r2SCAN meta-GGA predicts that Ag₃Po₂ (P2₁/m, no. 11) has a formation energy of 0.0 eV/atom. r2SCAN meta-GGA gives Zr₂Be₂I (zirconium beryllium iodide) (P6₃/mmc, no. 194) a density of 6.02 g/cm³, a cohesive energy of 4.45 eV/atom and a states at Fermi level of 0.555 per eV per atom. r2SCAN meta-GGA predicts that a neutral missing Na atom in intermetallic NaBa₁₂Ag₆ (Im3̄, no. 204) has a change of the net moment by a vacancy of 0.14 μB. r2SCAN, from the Fermi surface gives D019 WIr3 (P63/mmc) a mean plasma frequency of 4.98 eV. r2SCAN meta-GGA predicts that Na₂CuP (sodium copper phosphide) (Cmcm, no. 63) has a density of 3.01 g/cm³, an energy above competing phases of -37 meV/atom and a cohesive energy of 2.83 eV/atom. r2SCAN meta-GGA gives a (0 0 1) slab of Mg₃Zr₄N₇ (magnesium zirconium nitride) (I4/mmm, no. 139) (slab: large) an adsorption energy of H by r2SCAN of 0.71 eV. r2SCAN meta-GGA gives Nb₄Mo₇Au₆Si₂₀ (niobium molybdenum gold silicide) (I4/mmm, no. 139) a formation energy of -0.4 eV/atom. r2SCAN+U predicts that CaTiO3 (R-3) has a volume of 12 Å³/atom. When CaTiO3 (Pnma) is measured, the volume is 11.17 Å³/atom (298 K, diffraction). DD-r2SCANH with spin-orbit coupling gives LiInO₂ (lithium indium oxide) (Fd3̄m, no. 227) an excess of the least direct gap over the band gap by DD-r2SCANH of 0.00 eV. r2SCAN meta-GGA gives Mg4Ti15ReN20 (P2/m) (remark: the magnetic order is undecided) a magnetic moment of 0.0 μB/atom. HSE06+D3 gives AgF₂ (silver fluoride) (Fmm2, no. 42) a volume of 15 Å³/atom. Experimentally, AgF2 (Pbca) has a volume of 13.59 Å³/atom (diffraction). G0W0@r2SCAN (with r2SCAN's spin-orbit coupling added) predicts that Sr₂Ca₄Zn₂As₂Se₅ (R3̄m, no. 166) has a calculated least direct gap by G0W0 with spin-orbit coupling of 1.60 eV and a calculated excess of the least direct gap over the band gap by G0W0 with spin-orbit coupling of 0.00 eV. r2SCAN meta-GGA predicts that a neutral missing O atom in CuAl₅O₉ (copper aluminum oxide) (P321, no. 150) has a change of the net moment by a vacancy of -2 μB. r2SCAN, against HSE06's band edges gives an Ag interstitial defect in reidite (ZrSiO₄) (I4₁/a, no. 88) a defect's donor level, below the conduction-band bottom of 1.00 eV, a defect's acceptor level, above the valence-band top of 5.21 eV and a defect's deepest level, from the nearer band edge of 1.90 eV. r2SCAN meta-GGA predicts that BeGeAs₂ (P4₁2₁2, no. 92) has a calculated least direct gap of 1.02 eV. r2SCAN+rVV10 gives Li₉Cu₇Te₈ (lithium copper telluride) (F4̄3m, no. 216) a density of 5.62 g/cm³, an energy above competing phases of 38 meV/atom and a cohesive energy of 3.30 eV/atom.